At the DFT (r2SCAN) level, the Pb_Al defect (site 3 of 3) in Al₅Ni₄Ru (space group P4/mmm) (1 in 20) shows an energy of substitution of 3.05 eV. According to hybrid DFT (HSE06), the V_Ir⁰ defect in IrCa₂B (space group R3m) (28-atom cell, from the pure elements) (remark: doubtful: it includes the strain energy of another functional's geometry) has a formation energy E_f of 2.24 eV. At the v2-sregTM level, the Pb_Sn defect in Sn₂Pt₄LaCa (space group P6̄m2) (1 in 8) shows a N(E) within ~0.4 eV of E_F of 0.502 states/eV per atom. According to DFT (PBEsol), Ga₂Ge₂O₇ (space group P2₁/c) (remark: without LO-TO splitting) has a highest optical phonon frequency at Γ of 1016 cm^-1. According to PBEsol+DMFT, CuCo₅Ti₆ (001) (space group Immm) (6.3 Å film) has a highest long-lived on-site d-electron moment in the paramagnetic (PM) phase of 0.155 μ_B, a max. instantaneous d moment of 1.657 μ_B and a mass enhancement m*/m of 1.274. According to hybrid DFT (HSE06), calcium scandium oxide (CaSc₂O₄) (space group Cmcm) has a volume per atom of 11.8 Å^3/atom. In the lab, CaSc2O4 (Pnma) shows a volume of 11.80 Å³/atom (diffraction). According to PBEsol+D3(BJ)-ATM, the Hf_Pu defect in Al₂Pu (space group Fd3̄m) (1 in 16) (remark: doubtful: the moment doesn't fit the electron count, so bands are partly filled on this k-mesh) has a total spin moment m_s of the cell of 5.423 μ_B and a maximum atom-resolved spin moment of 4.790 μ_B. According to optB86b-vdW, Mo substituting for Pt in fluorite-type PtAl2 (space group Fm-3m) (1 in 16) (remark: doubtful: it includes the strain energy of another functional's geometry) has an energy of substitution of 4.25 eV. According to DFT (PBEsol), KInF3 (space group R-3) has a compression modulus of 34 GPa. At the r²SCAN+SOC level, the Cᵢ⁰ defect in PdRhLaSbAs (space group P4/nmm) (30-atom cell, from the pure elements) (remark: doubtful: it includes the strain energy of another functional's geometry) shows a formation energy E_f of 3.03 eV. At the hybrid DFT (HSE06) level, AlPd₆La₂ (101̄0) (space group P3̄m1) (14.9 Å film) shows a calculated electronic band gap of 0.00 eV. At the HSE12s level, the Zn_As⁰ defect (5-fold site) in ZnPd₄Ba₂As₃ (space group P4̄m2) (30-atom cell) shows a N(E) within ~0.4 eV of E_F of 0.350 states/eV per atom. At the r²SCAN+rVV10 level, Ga substituting for B in AlB2-type MgB2 (space group P6/mmm) (1 in 48) shows an energy of substitution of 2.14 eV. At the r²SCAN+D4 level, anticotunnite dimagnesium silicide (001) (16.0 Å film) (remark: doubtful) shows a work function φ of 3.65 eV. According to HISS, Cr2WS2Se4 (space group Cm) (remark: doubtful: a missing or small moment may come from starting with too little spin, or none) has a calculated electronic band gap of 0.69 eV. According to HISS, Mg₂CaS₃ (space group Immm) (remark: doubtful) has an electron band mass of 0.41 m₀.